1. germanium disulphide [I-42d, #122]: DFT-r2SCAN a 5.660 Å, cell length c 9.031 Å, density 3.139 g/cm3, average nearest-neighbor distance 2.227 Å, smallest first-neighbour distance of germanium 2.227 Å, longest Ge–neighbour distance in the first coordination sphere 2.227 Å; vs measured: a = 5.48, c = 9.143 Å (diffraction); GeS2 (phase not stated): density 2.9 g/cm³